First-principles data

LDA predicts that orthorhombic Nb2PtNi [Cmmm, #65] has a density of states within about 0.4 eV of the Fermi energy of 0.735 states/eV per atom.
r²SCAN predicts that orthorhombic Ta2NbSi [Ama2, #40] has an E_f of -0.33 eV atom⁻¹.
PET-OMAD-S (machine-learned potential) predicts that CuRhO2 [C2/m] has a G_H of 36.06 GPa, a Hill-averaged Young's modulus of 101.3 GPa, a Poisson's ratio (Hill) of 0.405, a longitudinal acoustic velocity (polycrystalline average) of 5.624 km/s, a S-wave velocity of the polycrystalline material of 2.244 km/s and a Debye temperature from elastic constants of 335.2 K.
rigid-ion Morse (force field) predicts that cubic ordered Mg0.75Zn0.25O [Pm-3m, #221] (uniaxial strain ∥ [111]: -3%) has an average volume per atom of 9.3 Å3/atom.
vdW-DF2 gives tetragonal CdSnZn2Te4 [I-4, #82] (+1.5% strain along [001], no Poisson relaxation) a total energy per atom referenced to zero strain of 0.905 meV per atom and a σ (uniaxial, tension positive) of 0.495 GPa.
r²SCAN gives tetragonal AgAlSe2 (silver aluminium selenide) [P-4m2, #115] ((001) biaxial strain, ε = +0.75%) an average volume per atom of 24.7 Å3/atom. Experiment gives unstrained AgAlSe2 (I-42d) a volume of 23.83 Å³/atom (diffraction).
r²SCAN predicts that Ni3In2Se2 shandite (remark: without LO-TO splitting) has a top zone-centre optical mode of 335 cm^-1.
LDA gives monoclinic HfTeS4 [C2/m, #12] an average volume per atom of 22.1 Å3/atom.